Computed values

PBEsol+U+V (U and V by linear response) run on Fe11O12 [P-1], element: Fe finished: largest moment of an atom by PBEsol+U+V = 3.85 μB
HSE06 run on LaTiTaO6 [Pna21] finished: calculated band gap = 4.58 eV
r2SCAN+rVV10 run on CdCs₂GeTe₄ [I4̄2m] finished: shear modulus = 10 GPa, Young's modulus = 26 GPa
r2SCAN run on CaGeN [P4/nmm] finished: energy of formation = -0.78 eV/atom
r2SCAN+rVV10 run on ZnCdMg₂Se₄ [I4̄2m], temperature: 300 finished: lattice thermal conductivity along c at 300 K by the Boltzmann equation in r2SCAN = 6.29 W/(m K)
G0W0 from r2SCAN run on Nb2AlC MAX phase [P63/mmc] finished: lifetime of electrons at 2 eV by G0W0 = 8.3 fs, inelastic mean free path of electrons at 2 eV by G0W0 = 3.12 nm, inelastic mean free path of electrons at 5 eV by G0W0 = 0.8 nm, lifetime of holes at 2 eV by G0W0 = 9.0 fs, inelastic mean free path of holes at 2 eV by G0W0 = 2.7 nm
HSEsol run on wurtzite-stannite CdCu₂GeS₄ [Pmn2₁] finished: calculated band gap = 1.74 eV; vs observed: band gap 2.05 eV (orthorhombic)
HSE06 run on Be₂Si₂AsP₃ [C2] finished: calculated least direct gap = 1.76 eV, calculated band gap with spin-orbit coupling = 1.61 eV, density = 2.94 g/cm³, energy above competing phases = 5 meV/atom
r2SCAN+rVV10 run on BaSe₂S [P2₁] finished: energy of formation = -1.29 eV/atom
anisotropic Eliashberg theory in r2SCAN run on Ga₃Ni₂ [P3̄m1] finished: superconducting temperature by anisotropic Eliashberg theory in r2SCAN, with any correction for spin-orbit coupling = 0.0 K
strained cells' levels (r2SCAN, without spin-orbit coupling) run on ordered CdSe₀.₂S₀.₈ [R3m] finished: holes' deformation potential = 2.1 eV
r2SCAN run on Ga₅CdO₈ [F4̄3m] finished: least plasma energy over polarisations = 2.88 eV, ratio of the second-greatest to the greatest of the three principal plasma energies = 1, share of sunlight that a flat surface absorbs = 75 %, transmittance of daylight through a film 10 nm thick = 93 %, plasmonic quality −ε1/ε2 at 633 nm = 0.00, reflectance at 633 nm = 8 %
r2SCAN run on ZrK₂Si₃O₉ [P6₃/m] finished: net moment = 0.00 μB/atom
Boltzmann equation in r2SCAN+rVV10 run on PdTeICl [P1̄] finished: share of the lattice thermal conductivity that is tunnelling between modes at 300 K by the Boltzmann equation in r2SCAN = 6.00 %, ratio of the best direction's lattice thermal conductivity to the worst's at 300 K by the Boltzmann equation in r2SCAN = 3.71, lattice thermal conductivity in r2SCAN with dispersion forces at 300 K in the worst direction = 0.86 W/(m K), mean width of the phonons, as a share of their frequency, in r2SCAN with dispersion forces at 300 K = 2.0 %, mean lattice thermal conductivity at 300 K by the Boltzmann equation in r2SCAN = 2.01 W/(m K)
r2SCAN run on L12 Ir₃Ti [Pm3̄m] finished: volume = 14.3 Å³/atom; vs observed: volume 14.21 Å³/atom (diffraction)
r2SCAN+rVV10 run on SnCdCu₂Te₃S [Cm] finished: lattice thermal conductivity along a at 300 K by the Boltzmann equation in r2SCAN = 4.42 W/(m K), lattice thermal conductivity along b at 300 K by the Boltzmann equation in r2SCAN = 4.11 W/(m K), lattice thermal conductivity along c at 300 K by the Boltzmann equation in r2SCAN = 3.66 W/(m K), free path beyond which half of the heat is carried at 300 K by the Boltzmann equation in r2SCAN = 96.2 nm, mean lattice thermal conductivity with one isotope of each element at 300 K by the Boltzmann equation in r2SCAN = 4.00 W/(m K), share of the heat-carrying phonons' scattering that is by four-phonon collisions in r2SCAN with dispersion forces at 300 K = 16 %
r2SCAN run on Dy₂SrO₄ [Fd3̄m] finished: bulk modulus = 120 GPa
r2SCAN+U run on GaCo₂Li₃O₆ [C2/m] finished: bulk modulus = 155 GPa
r2SCAN, for the best-conducting or the mean polarisation run on Co3Ni [Pm-3m] (remark: above a zero of ε1 at 6.42 eV that is too damped to count) finished: energy of the lowest plasmon for the best-conducting or the mean polarisation = 11.94 eV
r2SCAN run on Ni₂Sc₃Si₃ [Cmcm] finished: product of λ and the phonons' mean square energy in r2SCAN, with any correction for spin-orbit coupling = 152 meV², logarithmic mean energy of the phonons that couple in r2SCAN, with any correction for spin-orbit coupling = 21.8 meV
r2SCAN run on Cu₁₅Pr₂Li₂ [R3̄m], (022̄1) surface finished: surface energy = 1.32 J/m2
r2SCAN+U run on Ba8Mn8O21 [Pm] finished: net moment = 0.00 μB/atom
HSE06 run on CuSeCN [R3m] finished: energy of formation = 0.22 eV/atom
PBEsol run on Be₂Ni₃Si [P3̄m1], (112̄0) surface, spin polarisation off finished: surface energy = 2.07 J/m2
r2SCAN+U run on CrBiLaO₆ [Cc] finished: calculated band gap = 1.11 eV
linear response in r2SCAN run on In₂ScSe₄ [R3̄m] finished: electron-phonon coupling λ = 1.27
HSE06 run on AgYO₂ [P6₃/mmc] finished: calculated band gap = 3.85 eV
G0W0 from r2SCAN, with spin-orbit coupling where it matters, at 300 K run on Ga₂ZnGeN₄ [I4̄2m] finished: density-of-states mass of the holes by G0W0 = 1.15 mₑ
HSE06 run on ZrBiO₄ [P1̄] finished: volume = 13.2 Å³/atom
r2SCAN+rVV10, for the best-conducting or the mean polarisation run on Nb₄TaSr₂O₉ [P4/mmm] (remark: above a zero of ε1 at 0.88 eV that is too damped to count) finished: energy of the lowest plasmon for the best-conducting or the mean polarisation = 2.53 eV
r2SCAN run on Hf7SiO16 [P1] finished: net moment = 0.00 μB/atom
r2SCAN run on WHgO₄ [C2/c], (111) surface finished: surface energy = 0.38 J/m2